Calculated properties

We ran TM on Pt$_4$Co$_5$Ti (space group P4/mmm) and found that its net magnetic moment is 0.9 μB/atom.
We ran r2SCAN on Co$_2$NbV$_3$ (space group P4/mmm) and found that its net magnetic moment is 0.6 μB/atom.
We ran optB86b-vdW on MnBr$_2$ (space group C2/m) and found that its net magnetic moment is 0.0 μB/atom.
When B20 CrGe (space group P213) is calculated with WC, the net magnetic moment is 0.4 μB/atom.
When Y2MnPt4As3 (space group P-4m2) is calculated with PBEsol, the net magnetic moment is 0.4 μB/atom.
When GaNiKF$_6$ (space group P312) (spins up-up-down) is calculated with LDA, the net magnetic moment is 0.1 μB/atom.
As measured, unstrained Sr3Cr2O8 (monoclinic, orbitally ordered, C2/c) has a saturation moment per atom of 0.1515 μB (single crystal, in a saturating field, 1.5 K, pulsed high-field magnetisation). When Sr3Cr2O8 (space group R-3m) (+1.5% uniaxial strain along [0001]) is calculated with HSE06, the net magnetic moment is 0.2 μB/atom.
We ran r2SCAN on Co$_2$RhSc$_3$ (space group I4/mmm) and found that its net magnetic moment is 0.1 μB/atom.
When Co4NiVS8 (space group R3m) (+3% biaxial strain in the (0001) plane) is calculated with PBEsol, the net magnetic moment is 0.1 μB/atom.
When AuCo$_4$ (space group I4/m) (spins ferromagnetic) is calculated with r2SCAN, the net magnetic moment is 1.5 μB/atom.
We ran PBEsol on Sn$_2$Co$_3$Cr$_2$ (space group R3m) (+2% biaxial strain in the (0001) plane) and found that its net magnetic moment is 0.7 μB/atom.
When CoLaSiP (space group P4/nmm) is calculated with PBEsol, the net magnetic moment is 0.1 μB/atom.
When AuPd$_6$Fe$_2$ (space group Fmmm) (spins ferromagnetic) is calculated with LDA, the net magnetic moment is 0.9 μB/atom.
We ran LDA on Ti2Re2S7Se (space group P3m1) (at 2 GPa) and found that its net magnetic moment is 0.0 μB/atom.
We ran r2SCAN on GeNi$_6$Ga (space group P4/mmm) and found that its net magnetic moment is 0.2 μB/atom.
We ran PBEsol+SOC on NpNi2Sn2 (space group I4/mmm) and found that its net magnetic moment is 0.0 μB/atom.
When Al$_2$InVBa$_2$S$_8$ (space group P-42m) is calculated with HSE06, the net magnetic moment is 0.1 μB/atom.
When C$_2$H$_8$MnN$_2$O$_4$Te$_2$ (space group P2$_1$/c) (at 8 GPa) is calculated with LDA, the net magnetic moment is 0.3 μB/atom.
When Fe$_3$Na$_5$K$_4$F$_{18}$ (space group P-3m1) is calculated with PBE+U, the net magnetic moment is 0.5 μB/atom.
We ran r2SCAN on NdSb2O4Cl (space group P4/mmm) and found that its net magnetic moment is 0.4 μB/atom.
We ran LDA on Ba3Co2O6 (space group I4/mmm) and found that its net magnetic moment is 0.5 μB/atom.
When Fe2CoNiB4 (space group Amm2) (+1% biaxial strain in the (010) plane) is calculated with r2SCAN, the net magnetic moment is 0.2 μB/atom.
We ran WC on MnCaO$_2$ (space group P4/mmm) (spins up-down-up-down) and found that its net magnetic moment is 0.0 μB/atom.
We ran r2SCAN on NiCoPt (space group P3m1) and found that its net magnetic moment is 1.0 μB/atom.
We ran PBEsol on AlAg$_6$Co (space group P4/mmm) (+0.75% biaxial strain in the (001) plane) and found that its net magnetic moment is 0.0 μB/atom.
Experimentally, RuCoFeGe (F-43m) has a saturation moment per atom of 1.25 μB (5 K, isothermal magnetisation). When RuCoFeGe (space group P3m1) (P3m1 order with 33% unlike pairs) is calculated with HISS, the net magnetic moment is 1.3 μB/atom.
When Cu$_3$P$_2$O$_8$ (space group P-1) is calculated with PBEsol (remark: not the ground state; doubtful: two programs disagree under PBEsol), the net magnetic moment is 0.2 μB/atom.
We ran r2SCAN on HfCrF$_6$ (space group I4/mmm) and found that its net magnetic moment is 0.5 μB/atom.
When UGeO$_4$ (space group I4$_1$/amd) is calculated with EV93, the net magnetic moment is 0.3 μB/atom.
When Ru2Co3Ni (space group Pm) (at 4.5 GPa) is calculated with optPBE-vdW, the net magnetic moment is 0.8 μB/atom.
We ran PBEsol on MnGeO3 (space group R32) (remark: not the ground state) and found that its net magnetic moment is 1.0 μB/atom.
We ran r2SCAN+D3(BJ) on VNb$_2$S$_2$Se$_4$ (space group P3m1) and found that its net magnetic moment is 0.1 μB/atom.